orthorhombic PdS2 (space group Pbca, no. 61) by r²SCAN0 => a-axis lattice constant 5.434 angstrom, b 5.522 angstrom, c 8.110 angstrom [expt.: a = 5.46, b = 5.541, c = 7.531 Å (powder, on the paper's own axes)]
calomel (HgCl) by HSE06+D3 (remark: without LO-TO splitting) => highest-frequency Γ mode without LO–TO splitting 277 cm^-1 [expt.: highest zone-centre phonon = 270 cm⁻¹ (A1g symmetric Hg-Cl stretch, Raman)]
CdI2-type CoBr2 by r²SCAN => incompressibility 17 GPa [expt.: bulk modulus = 24.9 GPa]
Tm2CdS4 (space group Fd-3m) by revTPSS => formation enthalpy -1.71 eV/atom
PbTaSe2 (space group P-6m2, no. 187) by LAK => formation enthalpy -0.71 eV/atom
Bi12GeO20 (space group I23), on the r2SCAN structure by DD-RSH-CAM with spin-orbit coupling => theoretical min. direct gap 4.23 eV
NaV2O4 (space group C2/c, no. 15) by vdW-DF-cx => net magnetization 0.00 μB/atom
Nd2Zr2O7 (space group Fd-3m, no. 227) by GGA-PBE (remark: without LO-TO splitting) => highest-frequency Γ mode without LO–TO splitting 725 cm^-1
KB3O5 (space group P21/c, no. 14) by HSE => theoretical band gap 6.92 eV
Pd2ZrIn (space group Fm-3m) by HSE => a-axis lattice constant 6.576 angstrom [expt.: a = 6.569 Å (polycrystal, 295 K, powder X-ray diffraction)]
3R-ZrCl2 by PBE+D3 => mean atomic volume 21.1 Å3/atom [expt.: volume = 21.33 Å³/atom (diffraction)]
rock-salt YbSe (space group Fm-3m, no. 225) by GGA-PBE => C33 131 GPa, C44 28.6 GPa, C66 28.6 GPa
SrCu2O2 (space group I41/amd, no. 141) by HSEsol => theoretical min. direct gap 3.09 eV [expt.: band gap = 3.2 eV (p-type)]
perovskite KCuF3 (space group I4/mcm) by revPBE (remark: the highest polar mode's) => transverse optical phonon frequency at the Γ point 464 cm^-1
YAu3 (space group Pmmn, no. 59) by HSEsol => a-axis lattice constant 4.992 angstrom, b 6.019 angstrom, c 5.092 angstrom
rhombohedral Ni3S2 by r²SCAN+D4 => a-axis lattice constant 5.658 angstrom, c 7.038 angstrom [expt.: a = 5.746, c = 7.134 Å (heazelwoodite, rhombohedral)]
Co2Al5 (space group P63/mmc, no. 194) by B3LYP => mean atomic volume 13.7 Å3/atom [expt.: volume = 13.67 Å³/atom (diffraction)]
alpha-BiB3O6 (space group C2) by LDA => theoretical band gap 3.72 eV [expt.: band gap = 4.55 eV (single crystal)]
Sr2Si5N8 (space group Pmn21, no. 31) by vdW-DF-cx => a-axis lattice constant 5.716 angstrom, b 6.834 angstrom, c 9.357 angstrom
SmScO3 (space group Pnma) by HSEsol => a-axis lattice constant 5.721 angstrom, b 7.892 angstrom, c 5.466 angstrom [expt.: a = 5.758, b = 7.975, c = 5.531 Å (diffraction, on the paper's own axes)]
CdI2-type MnI2 by HSE => theoretical min. direct gap 3.78 eV [expt.: MnI2 (P-3m1): band gap = 4.4 eV (film, 1 layer, scanning tunnelling microscopy and spectroscopy)]
LuFe2O4 (space group R-3m) by revPBE+D3 (remark: D3 may have made this false; in its own antiferromagnetic order) => net magnetization 0.00 μB/atom [expt.: net moment = 0.414 μB/atom (a saturated moment, from the magnetisation)]
ZrO2 (space group P42/nmc, no. 137) by HSE06+D3 (remark: of the electrons alone, at long wavelengths) => refractive index (RI) 2.18, n_max − n_min 0.0881 [expt.: ZrO2 (phase not stated): size of the birefringence = 0.07; ZrO2 (tetragonal, P42/nmc): refractive index = 2.05 (film, visible region, approximate)]
helvine (Be3Mn4Si3O12S) by vdW-DF3-opt2 => incompressibility 117 GPa [expt.: bulk modulus = 111 GPa (helvite, single crystal, single-crystal compression)]
HgCr2Se4 (space group Fd-3m, no. 227) by optB86b-vdW => mean atomic volume 22.6 Å3/atom
ZnWO4 (space group P2/c, no. 13) by PBE+U => highest zone-center phonon frequency with LO-TO splitting 861 cm^-1
Rb2CuCl4 (space group Cmce, no. 64) by r²SCAN+D3 => net magnetization 0.14 μB/atom
RhAs3 (space group Im-3, no. 204) by PBE0 => a-axis lattice constant 8.451 angstrom [expt.: a = 8.443 Å]
o-SiP by HSEsol => a-axis lattice constant 3.495 angstrom, b 20.369 angstrom, c 14.022 angstrom [expt.: a = 3.526, b = 20.563, c = 13.666 Å (293 K, diffraction, on the paper's own axes)]
rock-salt KI by vdW-DF3-opt2 => transverse optical phonon frequency at the Γ point 109 cm^-1 [expt.: zone-centre TO phonon = 101 cm⁻¹ (table mostly at 300 K)]
yttrium iron garnet (Y3Fe5O12), DFT+U geometry obtained with the r2SCAN functional by CAM-B3LYP => theoretical band gap 6.32 eV [expt.: band gap = 2.8 eV]
calcite-type FeBO3 by HSE (remark: in its own antiferromagnetic order) => net magnetization 0.00 μB/atom